Simulation summary

1. LiO$_2$Br in P4$_2$/ncm, tetragonal: rev-vdW-DF2 volume per atom 14 Å³/atom
2. C$_4$Cl$_6$ in C2/m, monoclinic, under 1.5 GPa pressure: rVV10 volume per atom 20 Å³/atom
3. PbMgSe2 in Cm: PET-OMat-S (machine-learned potential) volume per atom 25 Å³/atom
4. Ti$_3$V$_2$C$_3$N$_2$ in I4/mmm, tetragonal: r2SCAN volume per atom 9 Å³/atom
5. Ti$_3$Ge in Pm-3n, cubic: MACE-MPA-0 (machine-learned potential) volume per atom 15 Å³/atom
6. Ba$_2$TlNbO$_6$ in R-3, rhombohedral, uniaxial [0001] strain of +0.8%: PBEsol volume per atom 15 Å³/atom
7. Mn2Ga5 in P4/mbm, +3.6% biaxial strain in the (110) plane: PBEsol volume per atom 15 Å³/atom; vs measured: unstrained Mn2Ga5 (P4/mbm): volume 15.19 Å³/atom (293 K, diffraction)
8. Ti$_5$Mo$_4$Fe in P4/mmm, tetragonal: SevenNet-l3i5 (machine-learned potential) volume per atom 15 Å³/atom
9. CdHg$_3$S$_4$ in R3m, rhombohedral, uniaxial [11-20] strain of +1.2%: Stillinger-Weber (force field) volume per atom 25 Å³/atom
10. Mg2Cd5Te7 in R3m, +1.5% biaxial strain in the (0001) plane: HSE06 volume per atom 35 Å³/atom
11. NbW$_3$Mo in Fmm2, orthorhombic, under 8 GPa pressure: PBEsol volume per atom 16 Å³/atom
12. Al$_3$Se$_2$ in R-3m, rhombohedral: MS2 volume per atom 19 Å³/atom
13. Nb$_3$W$_6$Ta$_2$Mo in Immm, orthorhombic, under 3 GPa pressure: HISS volume per atom 16 Å³/atom
14. Ru$_2$PtPdNi$_4$ in Pmm2, orthorhombic, ε$_{biax}$ = -2% in the (010) plane: PET-OMAD-S (machine-learned potential) volume per atom 12 Å³/atom
15. MoO$_3$ in Cmcm, orthorhombic, ε$_{biax}$ = -0.8% in the (100) plane: r2SCAN+rVV10 volume per atom 12 Å³/atom; vs measured: unstrained MoO3 (Pnma): volume 12.68 Å³/atom (293 K, diffraction)
16. Si-III, uniaxial [001] strain of +2.4%: WC volume per atom 18 Å³/atom; vs measured: unstrained Si (Ia-3): volume 18.26 Å³/atom (diffraction)